Computed values

| crystal | space group | functional | remark | mean atomic volume [Å³ per atom] | experiment |
|---|---|---|---|---|---|
| NaN3 | R-3m | r²SCAN | - | 14.3 | - |
| Tl2HgSiTe4 | No. 121 | HSE06 | - | 32.7 | - |
| TiRh4ZnInGa | No. 119 | r²SCAN | - | 14.5 | - |
| Mg2PdSn2 | No. 141 | r²SCAN | - | 21.5 | - |
| RbLiZnTeS | No. 20 | GGA-PBEsol | doubtful: it relaxed to a cell whose proportions differ from the given one's by over 8% | 25.3 | - |
| Cs4KRb3Hg4Te4 | No. 16 | HSE06 | - | 43.5 | - |
| Nb3CrAl2C2 | No. 156 | GGA-PBEsol | - | 13.5 | - |
| Cs2CuAuI6 | I4/mmm | r²SCAN | - | 41.4 | - |
| Ca2FeN2 | C2/m | r²SCAN | not the ground state | 15.2 | - |
| Ti5AlSn2 | No. 140 | r²SCAN | - | 18.0 | - |
| MnZnGa4O8 | No. 216 | HSE06 | - | 10.6 | - |
| LiCd2GaTe4 | No. 121 | PBEsol+D3(BJ) | - | 30.8 | - |
| Ga2GeSe | I-42d | MACE-MPA-0 (machine-learned potential) | - | 24.7 | - |
| Ti2Ta2Co4Al5Ni3 | No. 8 | EAM (force field) | - | 14.3 | - |
| Rh6Al6Si2Ge | No. 148 | PET-MAD-S 1.6 (machine-learned potential) | - | 14.9 | - |
| sodium disulfide | No. 139 | optB88-vdW | - | 28.9 | NaS (R-3m): volume = 26.23 Å³/atom (diffraction) |